Crystal & Symmetry & Case & Method & Result & experimental value \\
\hline
Fe$_3$TlS$_3$ & P6$_3$/m, no. 176 & - & PBE & volumetric mass density 5.805 g cm⁻³; mean nearest-neighbour (NN) spacing 2.427 Å; a-axis lattice constant 8.647 Å; lattice parameter c 4.135 Å; average of the 4 shortest interatomic distances from the S site 2.312 Å & - \\
TiMo2ReS8 & Imm2 & - & PBE+D3(BJ) & volumetric mass density 5.469 g cm⁻³; mean nearest-neighbour (NN) spacing 2.388 Å; a-axis lattice constant 3.156 Å; lattice constant b 23.85 Å; lattice parameter c 5.507 Å; average of the 6 shortest interatomic distances from the Ti site 2.400 Å & - \\
orthorhombic platinum silicide & - & - & PBEsol & volumetric mass density 12.44 g cm⁻³; mean nearest-neighbour (NN) spacing 2.422 Å; a-axis lattice constant 5.573 Å; lattice constant b 3.608 Å; lattice parameter c 5.925 Å; closest interatomic contact involving platinum 2.422 Å & density 12.4 g/cm³ (MnP type), a = 5.93 Å (oP8, on the paper's own axes) \\
Nb$_5$N$_6$ & P6$_3$/mcm, no. 193 & - & PBE & volumetric mass density 7.409 g cm⁻³; mean nearest-neighbour (NN) spacing 2.156 Å; a-axis lattice constant 5.224 Å; lattice parameter c 10.40 Å; average of the 6 shortest interatomic distances from the Nb site 2.172 Å & a = 5.193, c = 10.38 Å (diffraction) \\
Sc$_3$In$_2$N$_5$ & I4/mmm, no. 139 & - & PBEsol & volumetric mass density 6.120 g cm⁻³; mean nearest-neighbour (NN) spacing 2.238 Å; a-axis lattice constant 3.209 Å; lattice parameter c 22.90 Å; average of the 6 shortest interatomic distances from the In site 2.289 Å & - \\
aluminum phosphate & I$\bar{4}$, no. 82 & - & r²SCAN & volumetric mass density 2.186 g cm⁻³; mean nearest-neighbour (NN) spacing 1.559 Å; a-axis lattice constant 5.008 Å; lattice parameter c 7.386 Å; closest interatomic contact involving aluminum 1.736 Å & a = 4.85, c = 6.6 Å (diffraction); AlPO4 (berlinite, P3121): density 2.62 g/cm³ (calculated from X-ray cell) \\
NbCo$_2$NiSi$_2$ & Pmn2$_1$, no. 31 & - & PBE & volumetric mass density 7.259 g cm⁻³; mean nearest-neighbour (NN) spacing 2.351 Å; a-axis lattice constant 3.653 Å; lattice constant b 5.858 Å; lattice parameter c 6.962 Å; average of the 12 shortest interatomic distances from the Nb site 2.713 Å & - \\
KNbO3 & R-3 & - & PBEsol & volumetric mass density 3.983 g cm⁻³; mean nearest-neighbour (NN) spacing 2.055 Å; a-axis lattice constant 5.438 Å; lattice parameter c 17.58 Å; closest interatomic contact involving niobium 1.910 Å & KNbO3 (Amm2): density 4.59 g/cm³ (298 K) \\
MnCu7As4 & Amm2 & - & PBE & volumetric mass density 7.573 g cm⁻³; mean nearest-neighbour (NN) spacing 2.482 Å; a-axis lattice constant 3.846 Å; lattice constant b 7.651 Å; lattice parameter c 11.92 Å; average of the 9 shortest interatomic distances from the As site 2.617 Å & - \\
AuZn3 & P-6m2 & - & PBEsol & volumetric mass density 10.87 g cm⁻³; mean nearest-neighbour (NN) spacing 2.649 Å; a-axis lattice constant 2.878 Å; lattice parameter c 8.370 Å; average of the 12 shortest interatomic distances from the Zn site 2.767 Å & - \\
BeNi & Pm-3m & -0.8% biaxial strain in the (001) plane & PBEsol & volumetric mass density 6.541 g cm⁻³; mean nearest-neighbour (NN) spacing 2.235 Å; shortest Be–neighbor distance in the first coordination shell 2.235 Å; longest Be bond length in the first coordination shell 2.235 Å; strain along the (001) plane normal 1.280 % & unstrained BeNi (B2, Pm-3m): density 6.25 g/cm³ \\
wurtzite beryllium sulfide & - & - & PBEsol & volumetric mass density 2.408 g cm⁻³; mean nearest-neighbour (NN) spacing 2.093 Å; a-axis lattice constant 3.411 Å; lattice parameter c 5.623 Å; closest interatomic contact involving beryllium 2.093 Å & BeS (ZnS type, F-43m): density 2.36 g/cm³ \\